Simulation summary

formula; space group; system; experiment; method; remark; result
KNa2POS3; Cm; at 1.5 GPa; -; r²SCAN; -; "lattice constant a 7.591 Å; lattice constant b 9.520 Å; lattice constant c 5.674 Å; density 2.283 g/cm³; mean distance to the nearest neighbour 2.094 Å; shortest distance from P to its first shell of neighbours 1.531 Å"
In2Ga5N7; R3m; -; -; GGA-PBEsol; without LO-TO splitting; highest zone-center phonon 711 cm-1
InAl7N5AsP2; Pm; ε_[010] = -2%, uniaxial; -; r²SCAN+D3(BJ)+SOC; -; "energy relative to the unstrained cell 3.420 meV/atom; uniaxial stress, positive in tension -4.007 GPa"
B3 zinc oxide; -; biaxial ε∥ = -1.6%, (110) plane; unstrained ZnO (zinc blende, F-43m): band gap 3.27 eV; HSE06; -; calculated smallest direct gap 2.226 eV
YAlO3; Pnma; -1.2% uniaxial strain along [100]; unstrained YAlO3 (P63/mmc): volume 12.34 Å³/atom (diffraction); GGA-PBEsol; -; volume 10.1 Å³/atom
ScAg2Al3; P6/mmm; using the ScCu2Al3 cell parameters; -; r²SCAN; -; density of states within about 0.2 eV of the Fermi level 0.251 states/eV per atom
Ta3Ti3CN2; P3m1; -; -; PBEsol+DMFT; -; "largest lasting moment of a d shell in the paramagnet 0.080 μB; largest instantaneous moment of a d shell 1.537 μB; mass enhancement of the quasiparticles 1.072"
Ga8P3As4Sb; Pm; -; -; PBEsol+D3; doubtful: the gap is so narrow that the bands may be inverted; hole mass (harmonic mean over directions) 0.103 m_e
Ba2SrCaCu; P4/mmm; -; -; PET-OMat-S (machine-learned potential); -; volume 47.9 Å³/atom
Ti2PtAl3; P3m1; -; -; SevenNet-0 (machine-learned potential); -; formation energy -0.45 eV/atom
Ti4AuZn; P4/mmm; -; -; vdW-DF3-opt2; -; density of states within about 0.2 eV of the Fermi level 0.717 states/eV per atom
ordered ScCuSTe0.5Se0.5; Cm; -; -; r²SCAN+SOC; -; volume 20.8 Å³/atom
HgZn3SeTe3; Pmm2; -; -; SevenNet-l3i5 (machine-learned potential); -; "shear modulus (Hill average) 17.43 GPa; Young's modulus (Hill average) 46.07 GPa; Poisson's ratio (Hill average) 0.322; longitudinal speed of sound in a polycrystal 3.319 km/s; transverse speed of sound in a polycrystal 1.702 km/s; elastic Debye temperature 183.4 K"
SnGeSiO6; P312; biaxial ε∥ = -3%, (0001) plane; -; HSE06; -; "calculated smallest direct gap 5.128 eV; energy relative to the unstrained cell 30.64 meV/atom; mean in-plane stress, positive in tension -17.76 GPa"
Al4PAs3; P-4m2; +1% biaxial strain in the (001) plane; -; PBEsol+D3(BJ); -; "energy relative to the unstrained cell 1.469 meV/atom; mean in-plane stress, positive in tension 1.088 GPa"
WMo2O8; P-3m1; -; -; LDA; doubtful: it includes the strain energy of another functional's geometry; formation energy -2.21 eV/atom
Sc8S5O7; C2; -; -; BEEF-vdW; -; calculated smallest direct gap 1.764 eV
PtNiCu2; P4/mmm; -; -; r²SCAN+rVV10; -; "density of states within about 0.2 eV of the Fermi level 1.039 states/eV per atom; Drude plasma energy (mean over directions) 6.181 eV; Drude plasma energy (in the basal plane) 6.564 eV; Drude plasma energy (along c) 5.334 eV; resistivity times mean free path, ρλ (mean over directions) 6.927 10⁻¹⁶ Ω m²; resistivity times mean free path, ρλ (in the basal plane) 6.025 10⁻¹⁶ Ω m²"
CoCrF6; R-3; using the CoWF6 cell parameters; -; HSE06; -; largest spin moment on one atom 2.760 μB
LaRh2NiB; P4/mmm; -; -; r²SCAN; -; volume 14.8 Å³/atom
BeCd3SeTe3; Cm; -; -; r²SCAN; -; calculated band gap 1.27 eV
Nb3MoRu2; Cmmm; -; -; MS0; doubtful: it includes the strain energy of another functional's geometry; formation energy -0.29 eV/atom
ScInN2; P-4m2; -0.75% uniaxial strain along [001]; -; GGA-PBEsol; -; volume 14.7 Å³/atom
BiTeO; I4/mmm; -; -; SevenNet-0 (machine-learned potential); doubtful: it relaxed to a cell whose proportions differ from the given one's by over 8%; "elastic constant C11 72.24 GPa; elastic constant C12 58.14 GPa; elastic constant C13 40.12 GPa; elastic constant C33 70.91 GPa; elastic constant C44 -1.46 GPa"